Computed values

## Cu2Ni5Ir [Immm]
SevenNet-l3i5 (machine-learned potential) results
volume: 11.5 Å³/atom

## MnAsS4, two-dimensional crystal
r2SCAN results
lattice constant a: 3.401 Å
lattice constant b: 5.952 Å
height between the outermost atoms: 2.720 Å

## InSiTe3 [P-31m], Tl substituting for Si, 16.7% Tl
rVV10 results
theoretical gap between filled and empty levels: 0.000 eV

## Pt2B [P63/mmc], Zr_Pt center, 1 out of 16
PBEsol results
substitution energy: -1.66 eV

## SnGe3O8 [C2/m]
PBE0-1/3 results
theoretical widest gap near the Fermi level: 5.045 eV
theoretical gap between filled and empty levels: 5.045 eV

## Ni2LaMgAs2 [C2/m], Pb_Mg center, 1 out of 4
HSE06 results
density of states within about 0.4 eV of the Fermi level: 0.382 states/eV per atom

## hexagonal magnesium diboride, (10-11)-oriented surface, film 6.3 angstroms in thickness
HSE06 results
theoretical band gap: 0.00 eV
lab value: bulk MgB2 (P6/mmm): band gap 0 eV (a metal, no gap)

## lutetium oxyselenide (Lu2O2Se) [P63/mmc]
MACE-MPA-0 (machine-learned potential) results
bulk modulus: 120 GPa

## CuPt6Sb [P4/mmm], Co_Pt center (next to 4 Cu and 8 Pt), 1 out of 24
SOGGA results
remark: doubtful
net spin moment of the cell: 3.34 μB

## PdSrF6 [R-3m], (11-20)-oriented surface, film 10.9 angstroms in thickness
HSE06 results
electron affinity: 6.17 eV

## MgZnSSe [Pm], Ga substituting for Zn (next to 1 S and 3 Se), 12.5% Ga
revM06 results
theoretical widest gap near the Fermi level: 2.394 eV
theoretical gap between filled and empty levels: 1.430 eV
net spin moment of the cell: 0.999 μB
largest spin moment on one atom: 0.292 μB

## Zn3TiSc2 [P4/mmm], (110)-oriented surface, film 9.1 angstroms in thickness
GAM results
work function: 3.74 eV